DFT (r2SCAN) predicts that the (100) facet of Li$_2$CaSiS$_4$ (I-42m, No. 121) has an ionization potential of 6.74 eV.

DFT (r2SCAN) gives Sc$_3$Mg$_2$Tc (Cmmm, No. 65) a phonon-limited resistivity at 300 K along the most conductive direction (r2SCAN, with any spin-orbit correction) of 39.62 μΩ-cm.

DFT (r2SCAN) gives Ag$_2$CdSiTe$_2$Se$_2$ (C2, No. 5) a formation energy per atom of -0.32 eV per atom.

r2SCAN+rVV10 gives Li$_3$Ba$_2$AgBi$_4$ (P-4m2, No. 115) a magnetization M of 0.00 Bohr magnetons per atom.

DFT (r2SCAN) predicts that MgZr$_5$Ru$_6$ (Immm, No. 71) has a magnetization M of 0.00 Bohr magnetons per atom.

Boltzmann equation in r2SCAN+rVV10 gives Cu$_2$TiSe$_3$ (C2/m, No. 12) a fraction of the phonon thermal conductivity carried by interband tunneling at 300 K (r2SCAN BTE) of 6.12 %, a lattice thermal conductivity anisotropy ratio κ$_{max}$/κ$_{min}$ at 300 K (BTE, r2SCAN) of 1.79, a κ$_{lat}$ along the lowest-conductivity axis (T = 300 K, BTE, r²SCAN) of 1.82 W/mK, a r2SCAN Boltzmann-equation mean phonon linewidth relative to frequency at 300 K of 3.30 % and an average lattice thermal conductivity at 300 K from the Boltzmann transport equation with r2SCAN of 2.60 W/mK.

DFT (r2SCAN) predicts that YNi$_2$B$_2$C (I4/mmm, No. 139) has a signed spin polarisation of the current (majority +, minority −) of 0.00 %, a lowest plasma frequency ω$_p$ along any direction of 4.35 eV, a free-carrier plasma frequency along the direction where it is highest of 4.91 eV, a ρ$_{0λ}$ of 10.0 10⁻¹⁶ Ω m², a ρλ along the best axis of 9.3 10⁻¹⁶ Ω m² and a resistivity scaling figure of merit ρ$_0$ × λ (worst axis) of 11.5 10⁻¹⁶ Ω m².

a learned potential, in random cells that it relaxed and DFT didn't gives Mg$_2$InSbO$_6$ (R3, No. 146) (pair: In Mg) a MLIP ordering energy (MLIP-relaxed cells, no DFT relaxation) of 21 meV per atom.

AMSET without the carriers' screening of phonons (r2SCAN's bands fitted to HSE06's, with spin-orbit coupling) predicts that Mg$_2$GeSiN$_4$ (Pmn2$_1$, No. 31) has an electron mobility at 600 K (AMSET) of 70 cm²/(V s), an n-type PF_max at 600 K calculated with AMSET of 3.0 μW/(cm K²), an AMSET-predicted Seebeck coefficient α at 600 K for 10¹⁹ cm⁻³ electron doping of -206 μV K⁻¹, a maximum n-type thermoelectric figure of merit at 600 K for an assumed κ$_L$ of 0.16, an AMSET electron mobility along the second-best axis at 600 K of 61 cm²/(V s) and a Fröhlich scattering rate for electrons in the pristine material at 600 K of 65.4 per ps.

DFT (r2SCAN) predicts that Sc$_2$Ni$_2$Tl (P4/mbm, No. 127) has a theoretical density of 8.02 g/cc, a formation energy with respect to competing phases of 28 meV per atom, a cohesion energy of 4.31 eV per atom and a Fermi-level density of states of 0.49 per eV per atom.

r2SCAN+U gives Ca$_2$TaMoO$_6$ (P2$_1$/c, No. 14) an atomic volume of 12.3 Å³ per atom.

r2SCAN+U gives BiNiO$_3$ (P-1, No. 2) a theoretical density of 8.87 g/cc and a formation energy with respect to competing phases of 26 meV per atom.

HSE06+D3 gives LiGeI3 (Cmc21) (remark: with a line 99% as strong at 141 cm⁻¹) a ν (strongest IR line, HSE06) of 218 cm^-1.

When WTe2 (orthorhombic, Pmn21) is measured, the density is 9.43 g/cm³ (298 K). HSE06+D3 gives WTe$_2$ (R3m, No. 160) a theoretical minimum direct band gap of 1.75 eV, a theoretical density of 10.46 g/cc and a formation energy with respect to competing phases of 15 meV per atom.

DFT (r2SCAN) gives YMgIn (P-62m, No. 189) a formation energy per atom of -0.52 eV per atom.

AMSET without the carriers' screening of phonons (r2SCAN's bands fitted to HSE06's, with spin-orbit coupling) predicts that rock-salt CdS (Fm-3m, No. 225) has a polar optical phonon (POP) fraction of intrinsic electron scattering at 600 K of 99 %, a ratio of the maximum n-type power factor along the best axis to the worst-axis power factor at the same carrier concentration (AMSET, 600 K) of 1.0, a peak n-type thermoelectric power factor S²σ at 600 K along the most favorable axis, from AMSET of 10.6 μW/(cm K²), an AMSET n-type conductivity at 600 K for n = 10¹⁹ cm⁻³ of 67 S/cm and an electron drift mobility μ computed using AMSET at a carrier density of 10¹⁹ cm⁻³ and 600 K of 42 cm²/(V s).

the Bethe-Salpeter equation for an X-ray absorption spectrum (on r2SCAN's bands) gives SrBi4S7 (Cm) (remark: at one of S's 7 sites) a BSE absorption cross-section at the first S K-edge peak of 0.32 Mb.

DFT (r2SCAN) predicts that Ba$_6$PdAu$_2$ (Pnnm, No. 58) has a magnetization M of 0.00 Bohr magnetons per atom.

phonons alone in r2SCAN, at 300 K predicts that La$_2$YO$_3$ (P-3m1, No. 164) has an electron mean free path λ at 300 K (r2SCAN, with any SOC correction) of 2.8 nm and a resistivity due to phonon scattering at 300 K, calculated with the r2SCAN functional and any correction for spin-orbit interaction of 49.66 μΩ-cm.

DFT (r2SCAN) gives the (110) facet of YB$_6$ (Pm-3m, No. 221) a surface formation energy of 1.65 J/m^2.

DFT (r2SCAN) predicts that Li$_2$Ba$_2$In (P4/mbm, No. 127) (remark: the magnetic order is undecided) has a magnetization M of 0.07 Bohr magnetons per atom.

r2SCAN+U gives SrCaMnO$_4$ (I4mm, No. 107) a formation energy per atom of -2.75 eV per atom.

DFT (r2SCAN) gives Sr$_3$AsP (P2$_1$/c, No. 14) a shear elastic modulus of 21 GPa and a Young's modulus of elasticity of 52 GPa.

DFT (r2SCAN) gives La3Cu2 (I4/mmm) an atomic volume of 27.0 Å³ per atom.

Experiment gives Cu2ZnSiS4 (Pmn21) a volume of 18.26 Å³/atom (296 K, diffraction). r2SCANh predicts that kesterite-type Cu$_2$ZnSiS$_4$ has an atomic volume of 17.9 Å³ per atom.

DFT (r2SCAN) predicts that the (111) surface of YWN2 (Pnma) has an E$_{vac}$ − E$_F$ of 3.53 eV.

r2SCAN+U predicts that KMn(CO$_3$)$_2$ (P-1, No. 2) has a theoretical band gap of 1.56 eV.

In experiments on BaV2O6 (C222), the formation enthalpy is -2280 kJ/mol (298 K, thermochemical tables). DFT (r2SCAN) gives BaV$_2$O$_6$ (C222, No. 21) a formation energy per atom of -2.84 eV per atom.

DFT-PBEsol gives Ag$_2$SiO$_3$ (P2$_1$2$_1$2$_1$, No. 19) a shear elastic modulus of 19 GPa and a Young's modulus of elasticity of 54 GPa.

hybrid DFT (HSE06) gives Nd$_3$TaO$_7$ (Cmcm, No. 63) (remark: 4f levels left out) a theoretical minimum direct band gap of 5.07 eV.

DFT (r2SCAN) gives the (10-10) surface of Sc2RuAl3 (P63/mmc) a surface formation energy of 1.49 J/m^2.

DFT (r2SCAN) predicts that the (110) facet of Bi$_2$O$_2$(BO$_3$) (Cmc2$_1$, No. 36) has an E$_{vac}$ − E$_F$ of 5.18 eV.